First-principles data

With HSE12, we obtain for VPd (space group Pmma) (-0.75% uniaxial strain along [100]) a volume of 13.7 Å³ per atom.
Calculations on CoPdSi (space group P4/nmm) with HSE12s yield a volume of 12.2 Å³ per atom.
With DFT-PBEsol, we obtain for TaRuAgNi (space group Pmmm) a volume of 14.2 Å³ per atom.
Calculations on BaGa (space group C2/m) with DFT-PBEsol yield a volume of 37.2 Å³ per atom.
Calculations on Mg2CdHgZn2Te6 (space group P2) with DFT-PBEsol yield a volume of 28.3 Å³ per atom.
With DFT-PBEsol, we obtain for Ba2FeCd (space group R3m) a volume of 38.2 Å³ per atom.
Calculations on ZnIn2SnN4 (space group I-4) with DFT (r2SCAN) yield a volume of 14.5 Å³ per atom.
With DFT (r2SCAN), we obtain for SnHfSiGeO7 (space group P1) (-1.2% uniaxial strain along [001]) a volume of 13.0 Å³ per atom.
Calculations on TaNb4 (space group I4/mmm) with DFT (r2SCAN) yield a volume of 18.0 Å³ per atom.
In experiments on SiS2 (I-42d), the volume is 21.34 Å³/atom (diffraction). With vdW-DF3-opt2, we obtain for CdI2-type silicon disulfide a volume of 18.1 Å³ per atom.
Calculations on Pt4Zn6LiAu (space group I4/mmm) with MACE-MPA-0 (machine-learned potential) yield a volume of 14.8 Å³ per atom.
Calculations on ZrPdP (space group P-62m) with PET-OMat-S (machine-learned potential) yield a volume of 16.2 Å³ per atom.
With DFT (r2SCAN), we obtain for Sb3Al3N2As4 (space group P3m1) a volume of 22.5 Å³ per atom.
With DFT-PBEsol, we obtain for Ti2Co3Al (space group R-3m) a volume of 12.4 Å³ per atom.
With optPBE-vdW, we obtain for MgCu2GeTe4 (space group I-42m) (at 4 GPa) a volume of 27.5 Å³ per atom.
In experiments on SnO2 (P42/mnm), the volume is 11.97 Å³/atom (diffraction). With PET-OMat-S (machine-learned potential), we obtain for tin dioxide (SnO2) (space group P1) a volume of 27.6 Å³ per atom.
Calculations on MgLaPt2P2 (space group P-3m1) with hybrid DFT (HSE06) yield a volume of 18.6 Å³ per atom.
Measurements on unstrained TaS2 (Fmm2) find a volume of 35.06 Å³/atom (diffraction). Calculations on 1T-tantalum disulfide (+2.4% biaxial strain in the (0001) plane) with r2SCAN+D3(BJ) yield a volume of 20.1 Å³ per atom.
Calculations on Nb4TaTi3Si4 (space group C2/m) with r2SCAN+SOC yield a volume of 16.0 Å³ per atom.
With DFT (r2SCAN), we obtain for InAl2GaBAs5 (space group Cm) a volume of 21.8 Å³ per atom.
Calculations on Cr3W5 (space group Im-3m) with r2SCAN+rVV10 yield a volume of 14.2 Å³ per atom.
With DFT (r2SCAN), we obtain for LiAgSc2S4 (space group I-4) a volume of 23.5 Å³ per atom.
Calculations on CsRb3Se2 (space group P-4m2) with SevenNet-0 (machine-learned potential) yield a volume of 46.6 Å³ per atom.
With DFT-PBEsol, we obtain for BaTeBr (space group Immm) a volume of 37.7 Å³ per atom.
Calculations on CuAuAl2S4 (space group I-4) with hybrid DFT (HSE06) yield a volume of 19.8 Å³ per atom.
With hybrid DFT (HSE06), we obtain for PtGaGe (space group F-43m) a volume of 17.7 Å³ per atom.
With PET-OMAD-S (machine-learned potential), we obtain for MgCuZnCdSe4 (space group I-4) (at 4 GPa) a volume of 22.5 Å³ per atom.
With SG4, we obtain for NbPdGa (space group P-6m2) a volume of 15.4 Å³ per atom.
When CsAu3Se2 (P-3m1) is measured, the volume is 29.64 Å³/atom (diffraction). With hybrid DFT (HSE06), we obtain for CsAu3Se2 (space group P-3m1) a volume of 34.4 Å³ per atom.
Calculations on ZrSn2Se4Te2 (space group P3m1) with rVV10 yield a volume of 28.7 Å³ per atom.
Calculations on SrSnF6 (space group R-3) with SOGGA11 (remark: doubtful) yield a volume of 17.8 Å³ per atom.
Calculations on Zr2RuHg (space group P4/mmm) with hybrid DFT (HSE06) yield a volume of 19.3 Å³ per atom.